Calculated properties

Within DFT-LDA, Sr2Cu2Al [R-3m] ((0001) plane strained biaxially by +2.4%) is found to have a mean density of states in a window of roughly ±0.2 eV centred on E_F of 0.672 states/eV per atom. Within SOGGA11, Ga7N3As3Sb [Imm2] (under uniaxial strain of +2% in the [100] direction) is found to have a ΔE vs. the undeformed cell of 1.289 meV/atom and a stress along the uniaxial loading direction (positive for tension) of 1.819 GPa. C6H8As2O4S [P21/m] was studied in rVV10 (remark: doubtful: two programs disagree under rVV10), where its m_e* equals 3.02 mₑ. Within r²SCAN, epsilon1-Cu3Ge ((001) plane strained biaxially by +1%) is found to have a mean density of states in a window of roughly ±0.2 eV centred on E_F of 0.258 states/eV per atom, a ΔE vs. the undeformed cell of 1.091 meV/atom and a mean biaxial stress (tension positive) of 1.814 GPa. Within LDA+SOC, AlSb [R-3m] (pressure: 6 GPa) is found to have an average volume per atom of 20.4 Å^3/atom. Measurements on AlSb (F-43m) at ambient pressure find a volume of 28.86 Å³/atom (diffraction). Within r²SCAN+D3(BJ), Sc4Sb2Se9 [Cm] (remark: doubtful) is found to have a m_e* of 0.92 mₑ. Within r²SCAN, BeHgZn3Se5 [C222] (ordered, space group C2, 40% unlike pairs) is found to have a hole eff. mass (directional harmonic avg.) of 0.273 mₑ. Tl4C2SeS5 [C2] was studied in GLLB-SC (remark: doubtful), where its m_e* equals 2.23 mₑ.